Simulation summary

ordered Ga<sub>0.25</sub>Al<sub>0.75</sub>As in R3m, no. 160; LDA; V/N: 22 Å^3/atom
half-Heusler TiRuSb in F-43m; rSCAN; V/N: 19 Å^3/atom
Na<sub>2</sub>Ti<sub>2</sub>Sb<sub>2</sub>O in I4/mmm, no. 139, (001)-plane biaxial strain: +1.2%; MACE-MPA-0 (machine-learned potential); V/N: 21 Å^3/atom; vs experiment: unstrained Na2Ti2Sb2O (I4/mmm): volume = 20.40 Å³/atom (diffraction)
InB2AlN4 in P3m1; PBE; V/N: 9 Å^3/atom